monoclinic Mg1 N2 Sr1 Zn1 (P2/c), 2 + 2 superlattice by HSE06@PBE -> calculated band gap 2.19 eV
orthorhombic Ca2 Mg1 Si2 Sr1 (Pmc2_1), 1 + 1 superlattice by rSCAN -> calculated band gap 0.35 eV
LaAg2 (P6/mmm) by r2SCAN -> calculated band gap 0.00 eV
monoclinic ordered Sn0.25Ge0.75S0.5Se0.5 (Pm) by LDA -> calculated band gap 0.42 eV
ScInGaAlO6 (R3), 1 + 1 superlattice by r2SCAN -> calculated band gap 3.79 eV
cubic O3 W1 (Pm-3m) by PBEsol -> calculated band gap 0.56 eV; vs measured: O3 W1 (P21/c): band gap = 2.6 eV (n-type)
vacancy-ordered double perovskite Rb2SnCl6 by HSE03 -> calculated band gap 3.56 eV; vs measured: optical gap = 4.42 eV (powder, diffuse reflectance)
cubic Al1 Fe2 W1 (Fm-3m) by LDA -> calculated band gap 0.00 eV
monoclinic ordered ZnTe0.25Se0.25S0.5 (Cm), 1 + 1 superlattice by HSE06@PBE -> calculated band gap 1.81 eV
In1 Se1, 2D slab, two layers, parallel, Se over In by HSE06 -> calculated band gap 1.80 eV
S1 Te1 W1, 2D slab, two layers, turned 180°, S over W by PBE+D3(BJ) (remark: doubtful: the gap is so narrow that the bands may be crossed or inverted) -> calculated band gap 0.13 eV
hexagonal Mo1 N2 Ta1 (P-6m2) by PW91 -> calculated band gap 0.00 eV
tetragonal SrSi2 by PBEsol -> calculated band gap 0.00 eV; vs measured: SrSi2 (P4132): band gap = 0.04 eV (infrared optical conductivity)
S2 W1, 2D slab, two layers, turned 180°, S over W by LDA (VWN) -> calculated band gap 1.29 eV
tetragonal ordered Cs0.5Rb0.5Br (P4/mmm), 1 + 1 superlattice by r2SCAN -> calculated band gap 5.00 eV
tetragonal ordered Ba0.5Sr0.5Hf0.5Zr0.5O3 (P4/mmm), 2 + 2 superlattice by PBE -> calculated band gap 3.30 eV
monoclinic O4 Ta1 Y1 (P2_1) by PBE0@PBE -> calculated band gap 5.73 eV; vs measured: O4 Ta1 Y1 (phase not stated): optical gap = 5.1 eV (undoped, absorption and luminescence spectra)
tetragonal O3 Sr1 Ti1 (P4mm) by PBEsol -> calculated band gap 1.84 eV; vs measured: O3 Sr1 Ti1 (perovskite, Pm-3m): band gap = 3.25 eV (ellipsometry)
C1 Ge1, 2D slab by HSE06 -> calculated band gap 2.88 eV
cubic Li2 Te4 Zn3 (P-43m) by HSE06@PBE -> calculated band gap 2.43 eV
Se1 Te1 W1, 2D slab, two layers, parallel, Te over W by LDA -> calculated band gap 0.77 eV
Se2 Ta1, 2D slab, two layers, turned 180°, Se over a hollow by PBE+D3(BJ) -> calculated band gap 0.00 eV
CaAl2Si2-type BaCd2As2 by PBE0@PBE -> calculated band gap 1.42 eV; vs measured: band gap = 0.4 eV (CaAl2Si2-type trigonal, ceramic, four-probe electrical resistivity versus temperature)
orthorhombic Ge2 Ti1 V1 (Immm) by r2SCAN -> calculated band gap 0.00 eV
AsSbSe2Te, sheet, two layers, parallel, Se over As by PBE+D3(BJ) -> calculated band gap 0.50 eV
HfSe2, sheet, two layers, turned 180°, Se over Hf by PBE0@PBE -> calculated band gap 1.86 eV
BaSrTi2O6 (Fm-3m), 1 + 1 superlattice by GW (G0W0 from PBE) -> calculated band gap 3.16 eV; vs measured: Ba0.5Sr0.5TiO3 (alloy, Pm-3m): optical gap = 3.2 eV (film, spin-coated at 8000 rpm on Si, annealed at 850 C, Tauc plot from reflectance)
Al2GaP2As (Imm2) by PBE -> calculated band gap 1.48 eV
orthorhombic ordered Mg0.5Zn0.5O (Pmc2_1) by PBE -> calculated band gap 2.02 eV; vs measured: Mg0.5Zn0.5O (alloy): band gap = 4.5 eV (film, metastable solid solution)
hexagonal Co1 Mn1 Si1 (P6_3/mmc) by RPBE -> calculated band gap 0.00 eV
monoclinic ordered Sn0.5Ge0.5Se0.5Te0.25S0.25 (Pm), 1 + 1 superlattice by HSE06@PBE -> calculated band gap 1.16 eV
hexagonal Ge2 La1 (P6/mmm) by LDA -> calculated band gap 0.00 eV; vs measured: Ge2 La1 (ThSi2 type (tI12), I41/amd): band gap = 0 eV (a metal, no gap)